| Formula | Symmetry | System | Method | Remark | Result | expt. |
|---|---|---|---|---|---|---|
| Li3Zr5N7 | P3m1 | - | r²SCAN | - | formation energy per atom -1.60 eV per atom | - |
| CrCu$_{2}$O$_{5}$ | C2/c | - | r²SCAN+U | - | formation energy per atom -1.20 eV per atom | - |
| PdGd$_{4}$O$_{7}$ | C2/m | - | r²SCAN | - | total magnetic moment per atom 0.00 μ_B/atom | - |
| MgTi2C | P63/mmc | - | r²SCAN | - | formation energy per atom -0.54 eV per atom | - |
| Nb$_{4}$Na$_{2}$O$_{11}$ | C2/m | - | r²SCAN | - | density 4.92 g cm⁻³; ΔE vs. competing phases 60 meV per atom; cohesive energy per atom 6.23 eV per atom | Nb4Na2O11 (C2/c): density 4.75 g/cm³ (directly measured density) |
| CaCdSe2 | R-3m | - | r²SCANh | - | formation energy per atom -1.51 eV per atom | - |
| BaGe$_{2}$As$_{2}$ | P4$_{2}$mc | - | r²SCAN+rVV10 | - | total magnetic moment per atom 0.00 μ_B/atom | - |
| Pt$_{2}$BaK$_{2}$Te$_{4}$ | Immm | - | r²SCAN+rVV10 | - | total magnetic moment per atom 0.00 μ_B/atom | - |
| Heusler MnRh$_{2}$Ge | - | - | r²SCAN | - | largest atomic magnetic moment 3.87 μB; μ$_{0M}$ 1.06 T; magnitude of the spin polarization at the Fermi level 83 %; min(E$_{non}$-FM) − E$_{FM}$ 144.5 meV per magnetic atom | saturation moment per atom 1.16 μB (L2_1 Heusler) |
| Al$_{3}$ZnCo$_{4}$ | Im-3m | compare: mixture | LDA against the same mixture | - | energy above the competing phase assemblage in the local-density approximation -3 meV per atom | - |
| ScCo$_{2}$TmO$_{6}$ | Pmn2$_{1}$ | - | GGA-PBE | 4f moments left out | total magnetic moment per atom 0.00 μ_B/atom | - |
| CrCaNa$_{2}$O$_{4}$ | Pmn2$_{1}$ | - | r²SCAN+U | - | density 2.94 g cm⁻³; ΔE vs. competing phases 90 meV per atom | - |
| γ-MnO2 | C2/m | - | GGA-PBE | - | V/N 9.9 Å³ per atom | volume 9.73 Å³/atom (diffraction) |
| cryolite-type FeNa$_{3}$F$_{6}$ | - | - | r²SCAN+U | - | formation energy per atom -2.90 eV per atom | - |
| Mg$_{4}$YbBaP$_{4}$ | P-3m1 | - | r²SCAN | - | incompressibility 59 GPa | - |
| PdMg$_{2}$H$_{4}$ | I-42m | - | r²SCANh | - | V/N 11.1 Å³ per atom | - |
| fluorite-type SrCl$_{2}$ | - | - | diffusion Monte Carlo on cohesion (with LDA's fixed nodes) | - | DMC atomization energy per atom 4.35 eV per atom | cohesive energy 295.2 kcal/mol |
| LuCsF$_{4}$ | Fd-3m | - | PBE0 | - | V/N 17.5 Å³ per atom | - |
| Ta$_{4}$HfSi | P3m1 | - | r²SCAN | - | total magnetic moment per atom 0.00 μ_B/atom | - |
| Cr$_{2}$Mn$_{3}$Si$_{3}$O$_{12}$ garnet | - | - | r²SCAN+U | the magnetic order is undecided | total magnetic moment per atom 1.05 μ_B/atom | - |
| TaTi$_{4}$P$_{5}$ | P-6m2 | - | r²SCAN | - | V/N 15.6 Å³ per atom | - |
| PtLaAs | P6$_{3}$/mmc | - | r²SCAN+rVV10 | - | density 10.18 g cm⁻³; ΔE vs. competing phases -64 meV per atom; cohesive energy per atom 5.94 eV per atom; N(E$_{F}$) 0.21 per eV per atom | - |
| MnNaSi | P4/nmm | - | r²SCAN | - | density 2.92 g cm⁻³; cohesive energy per atom 3.08 eV per atom; N(E$_{F}$) 0.365 per eV per atom | - |
| Mn$_{2}$CaO$_{4}$ | Fddd | - | HSE | - | V/N 11.9 Å³ per atom | Mn2CaO4 (Pbcm): volume 10.84 Å³/atom (280 K, diffraction) |